Simulation summary

- rhombohedral BiFeO3 (R3c), temperature: 300: DFT (PBEsol) proportion of heat-carrying phonon scattering caused by 4-phonon interactions at 300 K (Peierls-Boltzmann equation, DFT-PBEsol) 10.5 %, MFP above which phonons contribute half of κL at 300 K from the Boltzmann transport equation with PBEsol 44.5 nm
- KPd₂Pb (Pmmn): DFT (r2SCAN) bulk modulus K 27 GPa
- Hf₂Ti₂N₃ (C2/m): DFT (r2SCAN) shear modulus μ 138 GPa, Young's modulus E 345 GPa
- ScInSe3 (Cmc21): HSE06+D3 volume 25 Å³ per atom
- ordered Mg₀.₇₅Zn₀.₂₅O (Cm): r²SCAN+rVV10 (remark: without LO-TO splitting) highest phonon wavenumber at q = 0 (without LO–TO splitting) 559 cm-1
- LaBiO3 (R3c): r²SCAN, for one domain at 0 K abs(d33) 4.5 pC/N
- alpha-Zr (P6₃/mmc): DFT (r2SCAN) bulk modulus K 95 GPa; vs experimental value: bulk modulus 91 GPa (polycrystal, crystal bar)
- Cu₄MnTe₄ (I-42m): DFT (r2SCAN) bulk modulus K 56 GPa
- MgCdZn₂Se₄ (I-4): a search for other structures (r²SCAN+rVV10, from learned potentials' guesses) energy of the lowest-lying other polymorph found by crystal structure prediction with respect to the given structure 2 meV atom⁻¹
- ordered Ba₀.₇₅Sr₀.₂₅O (Pm-3m): hybrid DFT (HSE06) volume 20 Å³ per atom
- Ni₂Si₃ (20-25) surface (P6₃/mmc), no spin: DFT (r2SCAN) vacuum work function 4.6 eV
- SrNi2P4 (Fddd), (101) surface, no spin: DFT (r2SCAN) surface energy per unit area 0.8 J/m2
- sylvanite (AgAuTe₄), (010) slab: r²SCAN+rVV10 surface energy per unit area 0.4 J/m2
- ZnInGaSe₄ (I-4): r²SCANh static k value 10
- SmMn6Sn6 (P6/mmm), (20-21) surface: DFT (r2SCAN) surface energy per unit area 0.9 J/m2
- S (P3221): r²SCAN+rVV10 indirect-exciton binding energy Eb with phonon screening included 0.2610 eV, lowest exciton binding energy including phonon screening 0.2610 eV, radius of the lowest excitonic state with phonon screening 5.3 Å, upper phonon energy cutoff capturing nine-tenths of the lattice contribution to screening 53 meV, proportion of the lowest exciton's binding energy removed by lattice screening, whether it is direct or indirect 1 %
- YMoN₂ (112) surface (Pnma): DFT (r2SCAN) vacuum work function 3.8 eV
- Zn₂SnSiN₄ (Pmn2₁): DFT (r2SCAN) density 5.89 g/cm^3, signed distance to the hull of all other phases (positive above) 21 meV atom⁻¹, cohesive energy per atom 4.24 eV atom⁻¹
- Cu₃MgV₄O₁₄ (P1), temperature: 300: hybrid DFT (HSE06) fraction of the scattering of heat-carrying phonons arising from four-phonon (4ph) processes in an HSE06 Boltzmann transport calculation at 300 K 27.9 %, phonon MFP at 50% of cumulative κL at 300 K from the HSE06 Boltzmann transport equation 12.9 nm
- LaMg₂Bi₂ (P-3m1): r²SCAN, from the Fermi surface ⟨ħω_p⟩ 3.19 eV
- La₇Nb₃W₄O₃₀ (R3): hybrid DFT (HSE06) heat of formation -3.0 eV atom⁻¹
- ordered Sc₀.₅Al₀.₅N (Pmc2₁): Boltzmann equation in the hybrid HSE06 wave-like tunneling fraction of κL at 300 K from the Boltzmann transport equation with HSE06 0.32 %, HSE06 Boltzmann-transport lattice thermal conductivity anisotropy (highest/lowest direction) at 300 K 1.53, lattice thermal conductivity along the least conductive direction at 300 K (BTE, HSE06) 40.23 W/(m·K), avg. phonon linewidth/frequency (300 K, BTE, HSE06) 0.55 %, orientationally averaged κph at T = 300 K from the BTE with HSE06 force constants 53.38 W/(m·K), average lattice thermal conductivity at 300 K for a grain size of 20 nm (HSE06) 14.3 W/(m·K)
- AgCdAlTe₃ (Cm): DFT (r2SCAN) net magnetic moment μ 0.0 μB per atom
- CuZn₂AlTe₄ (I-42m): DFT (r2SCAN) lattice contribution to the thermal conductivity along a at 300 K (Boltzmann transport, r2SCAN functional) 11.29 W/(m·K), κph(300 K) parallel to b from the Peierls–Boltzmann equation at the r²SCAN level 11.29 W/(m·K), κL along c at 300 K (r2SCAN-BTE) 11.22 W/(m·K), thermal-conductivity-weighted median phonon mean free path at 300 K from r2SCAN BTE calculations 203.5 nm, isotopically pure average lattice thermal conductivity at 300 K (r2SCAN, BTE) 11.55 W/(m·K), four-phonon (4ph) share of scattering among the phonons responsible for heat transport at 300 K from the Peierls–Boltzmann equation in r2SCAN 15.1 %
- AgZn₂BO₄ (I-42m): DFT (r2SCAN) electronic part of the relative permittivity at the r²SCAN level 4.31
- BaZr₄Te₈ (R-3m): DFT (PBEsol) ρ(300 K) for 8 nm × 8 nm wire 101.4 μΩ cm
- BiZnO₃ (R3): AMSET without the carriers' screening of phonons (r²SCAN's bands fitted to HSE06's, with spin-orbit coupling) POP share of the total hole scattering rate at 600 K (pure crystal) 95 %, thermoelectric power factor (PF) anisotropy ratio, best/worst axis, with hole doping optimized for the best axis (AMSET, T = 600 K) 1.5, maximum p-type power factor along the best axis at 600 K from AMSET 4.3 μW/(cm K²), p-type conductivity at p = 10¹⁹ cm⁻³ and 600 K (AMSET) 2 S/cm, AMSET-calculated mobility at 600 K for a hole concentration of 10¹⁹ cm⁻³ 1 cm2/V·s
- Be₂SiO₄ (R-3), temperature: 300: Boltzmann equation in the hybrid HSE06 orientationally averaged κph at T = 300 K from the BTE with HSE06 force constants 60.98 W/(m·K), lattice thermal conductivity along the least conductive direction at 300 K (BTE, HSE06) 51.09 W/(m·K), HSE06 Boltzmann-transport lattice thermal conductivity anisotropy (highest/lowest direction) at 300 K 1.58, avg. phonon linewidth/frequency (300 K, BTE, HSE06) 0.31 %
- Ba₂Sn₃O₈ (31-1) surface (C2/m): DFT (r2SCAN) surface energy per unit area 0.7 J/m2
- PdSbTe (P213): r²SCAN+rVV10 volume 24 Å³ per atom; vs experimental value: volume 23.27 Å³/atom (diffraction)
- BaGaAlO4 (C2): DFT (r2SCAN) volume 15 Å³ per atom
- AuGaSe₂ (I-42d): HSE06 with spin-orbit coupling HSE06+SOC band gap 0.00 eV